We ran PBEsol, at 300 K with vibrations on Pd3Tl2Te2 (space group R-3m, no. 166) and found that its PBEsol volume at 300 K including vibrational effects is 22.42 Å³ per atom.
When BaIrIn4 (space group Pmma, no. 51) is calculated with PBEsol, at 300 K with vibrations, the PBEsol volume at 300 K including vibrational effects is 25.11 Å³ per atom. As measured, BaIrIn4 (Pmma) has a volume of 25.03 Å³/atom (273 K, diffraction).
When double perovskite Ba2DyTaO6 (space group I4/m, no. 87) is calculated with PBEsol, at 300 K with vibrations, the PBEsol volume at 300 K including vibrational effects is 14.99 Å³ per atom.
When Mg4Rh7P6 (space group Im-3m, no. 229) is calculated with PBEsol, at 300 K with vibrations, the PBEsol volume at 300 K including vibrational effects is 14.17 Å³ per atom. When it is measured, the volume is 14.18 Å³/atom (diffraction).
When YSc (space group Fd-3m, no. 227) is calculated with PBEsol, at 300 K with vibrations, the PBEsol volume at 300 K including vibrational effects is 27.35 Å³ per atom.
When NbSiSb (space group P4/nmm, no. 129) is calculated with PBEsol, at 300 K with vibrations, the PBEsol volume at 300 K including vibrational effects is 18.04 Å³ per atom.
We ran PBEsol, at 300 K with vibrations on TbB2C2 (space group P4/mbm) and found that its PBEsol volume at 300 K including vibrational effects is 10.15 Å³ per atom. Experiment gives it a volume of 10.29 Å³/atom (diffraction).
When epsilon-TiH2 (space group I4/mmm) is calculated with PBEsol, at 300 K with vibrations, the PBEsol volume at 300 K including vibrational effects is 7.19 Å³ per atom. When TiH2 (I4/mmm) is measured, the volume is 7.25 Å³/atom (diffraction).
When Mg2Ir5SiB2 (space group P4/mbm, no. 127) is calculated with PBEsol, at 300 K with vibrations, the PBEsol volume at 300 K including vibrational effects is 12.64 Å³ per atom. In the lab, it shows a volume of 12.56 Å³/atom (diffraction).
We ran PBEsol, at 300 K with vibrations on PdAg4Zn4In (space group P4mm, no. 99) and found that its PBEsol volume at 300 K including vibrational effects is 15.95 Å³ per atom.
We ran PBEsol, at 300 K with vibrations on Mg3Rh5 (space group Im-3m, no. 229) and found that its PBEsol volume at 300 K including vibrational effects is 14.46 Å³ per atom.
We ran PBEsol, at 300 K with vibrations on ThIr (space group Pnma, no. 62) and found that its PBEsol volume at 300 K including vibrational effects is 22.89 Å³ per atom.
When Be2SiC2 (space group P42/nmc, no. 137) is calculated with PBEsol, at 300 K with vibrations, the PBEsol volume at 300 K including vibrational effects is 8.29 Å³ per atom.
When Mg2Rh5SiB2 (space group P4/mbm, no. 127) is calculated with PBEsol, at 300 K with vibrations, the PBEsol volume at 300 K including vibrational effects is 12.37 Å³ per atom.
When perovskite CaPdH3 (space group Pm-3m, no. 221) is calculated with PBEsol, at 300 K with vibrations, the PBEsol volume at 300 K including vibrational effects is 10.24 Å³ per atom.
When BaAl4 (space group I4/mmm) is calculated with PBEsol, at 300 K with vibrations, the PBEsol volume at 300 K including vibrational effects is 23.29 Å³ per atom.